Computed values

compound & space group & method & atomic volume [Å^3/atom] & measured \\
\hline
LaPd$_{2}$Ga$_{2}$ & I4/mmm, tetragonal & r2SCAN meta-GGA & 19.7 & - \\
Ba$_{5}$Ru$_{2}$O$_{9}$Cl$_{2}$ & P6$_{3}$/mmc, hexagonal & r²SCAN+rVV10 & 20.2 & volume 20.60 Å³/atom (diffraction) \\
NaTa$_{3}$N$_{4}$ & P$\bar{3}$m1, trigonal & r2SCAN meta-GGA & 11.2 & - \\
Gd4Bi2O9 & I4/m & r2SCAN meta-GGA & 17.5 & - \\
ordered LiSr$_{0.5}$Ca$_{0.5}$GaN$_{2}$ & P$\bar{1}$, triclinic & PBE0 & 12.4 & - \\
InHfS$_{2}$ & R3m, rhombohedral & r2SCAN meta-GGA & 23.7 & - \\
LaYbYHfSe$_{6}$ & R3, rhombohedral & r2SCAN meta-GGA & 28.5 & - \\
Cs3VMo2(SO4)6 & C2/m & r²SCAN+U & 15.9 & - \\
LiPb$_{4}$GdTh$_{6}$Cl$_{36}$ & P$\bar{3}$, trigonal & r²SCAN+rVV10 & 30.2 & - \\
WMo$_{2}$O$_{6}$ & I4/m, tetragonal & r²SCAN+U & 14.8 & - \\
Ca2Ti5O9 & P-1 & r²SCAN+U & 11.0 & - \\
InPaO$_{3}$ & R3m, rhombohedral & r²SCAN+rVV10 & 16.4 & - \\
Pr$_{3}$AsO$_{6}$ & Cc, monoclinic & r2SCAN meta-GGA & 16.3 & - \\
CsNi20N4 & Cmmm & r2SCAN meta-GGA & 13.1 & - \\
La$_{15}$TcO$_{16}$Se$_{4}$S$_{8}$ & Pm, monoclinic & r2SCAN meta-GGA & 20.4 & - \\
Zn4TeO7 & F-43m & r2SCAN meta-GGA & 13.1 & - \\
RhSF & P42/mmc & r2SCAN meta-GGA & 14.5 & - \\
ZrRuB & Pmma, orthorhombic & DFT (PBEsol) & 13.0 & - \\
La7Mg5Hf3TaO24 & P1 & revTPSS & 13.0 & - \\
barium titanate & P6$_{3}$/mmc, hexagonal & r2SCAN meta-GGA & 13.6 & BaTiO3 (R3m): volume 12.84 Å³/atom (diffraction) \\
LiGaSiTeSe3 & P1 & r²SCAN+rVV10 & 25.4 & - \\
AlB12C6N10 & Pmm2 & r2SCAN meta-GGA & 9.2 & - \\
Ni$_{6}$Hg$_{2}$Cd$_{2}$Zn$_{3}$Al$_{2}$ & I4/mmm, tetragonal & r2SCAN meta-GGA & 14.3 & - \\
Lu$_{2}$PtGa & Fm$\bar{3}$m, cubic & r2SCAN meta-GGA & 20.4 & - \\
CaCoN & P4/mmm & r2SCAN meta-GGA & 15.0 & - \\
Li$_{5}$Mo$_{3}$O$_{12}$ & P$\bar{1}$, triclinic & r²SCAN+U & 14.2 & - \\
Ca$_{6}$ZrO$_{8}$ & Fm$\bar{3}$m, cubic & r2SCAN meta-GGA & 14.5 & - \\
Sc5Se6S2 & Immm & r²SCAN+rVV10 & 23.3 & - \\
Heusler Fe$_{2}$VSi & - & r2SCAN meta-GGA & 11.2 & volume 11.15 Å³/atom (diffraction) \\
3R-niobium diselenide & - & r²SCAN+rVV10 & 22.5 & volume 21.62 Å³/atom (diffraction) \\
boron monoselenide & R$\bar{3}$m, rhombohedral & vdW-DF-cx & 16.1 & - \\
ordered Mg$_{5.75}$Zn$_{0.25}$SbAsN$_{2}$ & Pmm2, orthorhombic & r2SCAN meta-GGA & 15.6 & - \\